DFT results

Hf2SSe2Te (space group P3m1) by PBE+D3(BJ) (remark: doubtful) -> average DOS within approximately ±0.4 eV of the Fermi level 0.192 states/eV per atom
ferroelectric LiTaO3 (space group R3c), (11-20) surface, 7.7 Å film by PBEsol -> average nearest-neighbor distance 1.899 Å, slab thickness between the outermost nuclei 7.650 Å, smallest interatomic separation 1.786 Å
FeSb3 (space group Im-3), neutral Fe-on-Sb antisite, 32-atom cell by optB88-vdW -> average DOS within approximately ±0.4 eV of the Fermi level 0.811 states/eV per atom, spin polarization P close to the Fermi level -46.73 %, M_tot per cell 8.768 μ_B, largest atomic spin magnetic moment 2.476 μ_B
CoSi2 (space group P-3m1), (11-20) surface, 4.2 Å film by PBE -> work function φ 4.63 eV [lab value: CoSi2 (Fm-3m): work function = 4.4 eV (approximate mid-value of reported values)]
ZnO, (10-10) film, about 11 Å thick, with Mg for the outermost Zn by PBE -> average nearest-neighbor distance 1.949 Å, distance between the outermost atomic planes 9.478 Å, distance from a substituted site to the nearest host atom in the film 1.892 Å
fluorite-type strontium chloride (space group No. 225), (110) facet, 17.1 Å thin film by PBEsol -> electron affinity (EA) 1.49 eV
rhombohedral lithium nitrate (space group No. 167), neutral lithium vacancy, 30-atom simulation cell by r²SCAN+D4 -> M_tot per cell 1 μ_B, largest atomic spin magnetic moment 0.043 μ_B
cubic CuZnY2 (space group No. 225) by PW91 -> formation energy per atom -0.32 eV/atom
rhombohedral AlGaN2 (space group No. 160), (11-20) facet, 7.9 Å thin film by LDA (remark: doubtful: it includes the strain energy of another functional's geometry) -> surface energy σ 2.42 J/m2
calcite-type iron borate, zinc dopant on an iron site, 1 in every 8 substituted by LDA -> theoretical widest band gap in the vicinity of the Fermi level 0.517 eV, theoretical highest occupied to lowest unoccupied eigenvalue gap 0.000 eV
tetragonal RuNiSi4 (space group No. 123) by PBE -> crystallographic density Dx 5.276 g/cm^3, average nearest-neighbor distance 2.376 Å, average distance from Ni to its 8 nearest neighbors 2.362 Å, average distance from Ru to its 8 nearest neighbors 2.450 Å
C49 titanium disilicide, (001) facet, 7.1 Å thin film by r²SCAN+rVV10 -> theoretical band gap Eg 0.00 eV [lab value: bulk TiSi2 (C49, Cmcm): band gap = 0 eV (metallic, no gap)]
monoclinic AlIn3N4 (space group No. 6), zinc dopant on an aluminum site, 1 in every 4 substituted by PET-OMAD-S (machine-learned potential) -> energy of substitution 3.37 eV
rhombohedral SbBN2 (space group No. 160) by MACE-MPA-0 (machine-learned potential) -> V/N 10.8 A^3/atom
monoclinic In2AlSc3N6 (space group No. 12) by PBEsol -> V/N 11.1 A^3/atom
tetragonal Ag2CaP2 (space group No. 139) by LDA (remark: doubtful: it includes the strain energy of another functional's geometry) -> formation energy per atom -0.43 eV/atom
tetragonal Hf5CN4 (space group No. 87), (110) facet, 10.2 Å thin film by vdW-DF-cx -> average DOS within approximately ±0.2 eV of the Fermi level 0.319 states/eV per atom
TiCoNi2Al2 (space group P3m1) by SevenNet-0 (machine-learned potential) -> V/N 12.2 A^3/atom
SnGeO4, film, in (001) orientation,, film thickness ca. 8 Å, Miller indices {101} in the underlying tetragonal lattice, S substitution at the outermost O positions by LAK -> electron affinity (EA) 5.63 eV
tetragonal sodium carbide (space group No. 142), (110) facet, 4.8 Å thin film by PBEsol -> ionization potential 4.64 eV
gallium antimonide by SCAN -> theoretical minimum direct energy gap 0.242 eV [lab value: band gap = 0.81 eV (zincblende, 4 K)]
monoclinic Sn2Zn2Ni3 (space group No. 12), (001) facet, 4.7 Å thin film by PBEsol -> work function φ 4.22 eV
trigonal MoNbCN (space group No. 156), oxygen dopant on a carbon site, 11.1% O substitution by WC -> average DOS within approximately ±0.4 eV of the Fermi level 0.366 states/eV per atom
GaAl4P5 (space group Cm), neutral P vacancy (site 2 of 5), 30-atom cell by LDA (remark: doubtful) -> M_tot per cell 0.002 μ_B, largest atomic spin magnetic moment 0.000 μ_B